Ta4W3 in Cm, (010) slab, 8.0 Å thick | DFT-HSE06 | calculated band gap: 0.0 eV
InAl2NAs2 in P3m1, (11-20) surface, 9.6 Å film | DFT-HSE06 | calculated band gap: 1.3 eV
Ta3Ge2 in P4/mbm, (100) slab, 3.4 Å thick | DFT-PBEsol | calculated band gap: 0.0 eV
Y2ScAg in P4/mmm | HISS | calculated band gap: 0.0 eV
TaCuZn2 in P4mm, (110) slab, 7.9 Å thick | vdW-DF-cx | calculated band gap: 0.0 eV
Fe6Co in I4/mmm, (110) slab, 5.9 Å thick | DFT-r2SCAN | calculated band gap: 0.0 eV
RhCo3Ir5 in Imm2 | PBEsol+DMFT | calculated band gap: 0.0 eV
Zn2SiO4 in I-42m, (101) surface, 12.1 Å film | DFT (LDA) | calculated band gap: 2.7 eV; vs expt.: bulk Zn2SiO4 (willemite, R-3): band gap 5.4 eV
BiIn2Sb3Te9 in Cm | HSE06+D3 | calculated band gap: 0.3 eV
Ti4N in Cmmm | DFT-HSE06 | calculated band gap: 0.0 eV
Mg2La3In4 in C2/m | DFT-HSE06 | calculated band gap: 0.0 eV
Cd4ZnO5 in R3m, (11-20) slab, 5.2 Å thick | HISS | calculated band gap: 2.8 eV; vs expt.: Cd0.8Zn0.2O (alloy, Fm-3m): optical gap 2.52 eV (film, Optical gap)
MgSc4PdCu2 in R-3m, (11-20) slab, 9.3 Å thick | DFT-r2SCAN | calculated band gap: 0.0 eV
Mg3AuAg2, (101) film, about 9 Å thick ({310} on the underlying cubic axes), with Cu for the outermost Ag | DFT-HSE06 | calculated band gap: 0.0 eV
Cu2Bi2HfO4Se2 in I4/mmm | DFT-HSE06 | calculated band gap: 1.3 eV
Cs2Y2S3Te in P3m1, (11-20) slab, 4.1 Å thick | DFT-PBEsol | calculated band gap: 2.4 eV
CsAcTe2 in R-3m, (11-20) slab, 9.7 Å thick | DFT-HSE06 | calculated band gap: 2.6 eV
Zr4Ta2C5 in C2/m | r2SCAN+D3(BJ)-ATM | calculated band gap: 0.0 eV
V3Ru2 in P4/mmm, (110) slab, 6.3 Å thick | DFT-PBEsol | calculated band gap: 0.0 eV
Sr6AlInO2 in Fm-3m | DFT-PBEsol | calculated band gap: 0.0 eV
La3Mo2WN6 in C2/m | HISS | calculated band gap: 0.0 eV
Mo4Te5S3 in Cm | SG4 | calculated band gap: 0.8 eV
Fe3Ir in Pmmn, (100) slab, 8.0 Å thick | DFT-HSE06 | calculated band gap: 0.0 eV
MgYSn2 in I4/mmm, (100) slab, 9.0 Å thick | DFT-HSE06 | calculated band gap: 0.0 eV